Computed values

Fr2HSb (space group Pnma, no. 62) | r2SCAN+rVV10 | volume: 41 Å³ per atom
MnSb2Ti5 (space group I4/mcm, no. 140) | r2SCAN meta-GGA | volume: 18 Å³ per atom
Mo3Sn2Ti (space group P3m1, no. 156) | r2SCAN meta-GGA (remark: the magnetic order is undecided) | net magnetic moment: 0.0 μB per atom
Cu2NbO3 (space group P2/c) | r2SCAN meta-GGA (remark: the magnetic order is undecided) | net magnetic moment: 0.0 μB per atom
Ti2ReB3 (space group Pnma) | r2SCAN meta-GGA | formation energy: -0.9 eV per atom
Ge3SeTe2 (space group P-3m1, no. 164) | r2SCAN+rVV10 | density: 6.21 g/cm³ | energy above competing phases: 64 meV/atom | cohesive energy: 3.38 eV/atom
BCo2Ga (space group C2/c, no. 15) | r2SCAN meta-GGA (remark: the magnetic order is undecided) | net magnetic moment: 0.0 μB per atom
CCa3Te (space group P-1, no. 2) | r2SCAN meta-GGA | largest atomic moment: 0.05 μB | magnetisation: 0.00 T | size of the spin polarisation at Fermi level: 0.00 %
Zn2ZrGeN4 (space group Pmn21) | r2SCAN meta-GGA | net magnetic moment: 0.0 μB per atom
ThFeCH (space group Pmmm, no. 47) | r2SCAN meta-GGA | formation energy: -0.3 eV per atom
Sr3CaH6F2 (space group Pm) | r2SCAN meta-GGA | formation energy: -1.5 eV per atom
AgAs2P (space group I-42d, no. 122) | r2SCAN+rVV10 | formation energy: 0.2 eV per atom
Mn2O4W (space group Fd-3m, no. 227) | r2SCAN+U | volume: 12 Å³ per atom
WFe2 (space group P63/mmc), (20-23) surface | r2SCAN meta-GGA | surface energy: 3.1 J/m²
Mg5P3(10-17) (space group R-3m, no. 166) | r2SCAN+rVV10 | surface energy: 0.5 J/m²
BaFeSn (space group P4/nmm, no. 129) | r2SCAN meta-GGA | formation energy: -0.2 eV per atom
Y4As2Se3 (space group C2) | r2SCAN+rVV10 | formation energy: -2.0 eV per atom
CoNi4GeTe2 (space group R-3m), double counting: fixed, kelvin: 600 | r2SCAN+DMFT at 600 K with a fixed double counting | magnetic ions' share of the states at the poorer edge of the gap by DMFT, taken as 0 if there is no gap or a wide band sets it: 0.00 %
Ti2Mo3Al5 (space group R-3m) | r2SCAN meta-GGA | volume: 15 Å³ per atom
Li4Y3SbF16 (space group P-4) | r2SCAN meta-GGA | formation energy: -3.7 eV per atom
Cd3Hg2Se5 (space group Imm2, no. 44) | r2SCAN+rVV10 | density: 6.57 g/cm³ | energy above competing phases: 14 meV/atom | cohesive energy: 2.42 eV/atom
Ga2Se (space group Pc) | r2SCAN+rVV10 | formation energy: -0.4 eV per atom
C4RuSc3 (space group Immm, no. 71) | r2SCAN meta-GGA | volume: 12 Å³ per atom [expt.: volume = 11.51 Å³/atom (293 K, diffraction)]
MnSiZr4(332) (space group P4/mcc, no. 124) | r2SCAN meta-GGA | surface energy: 1.8 J/m²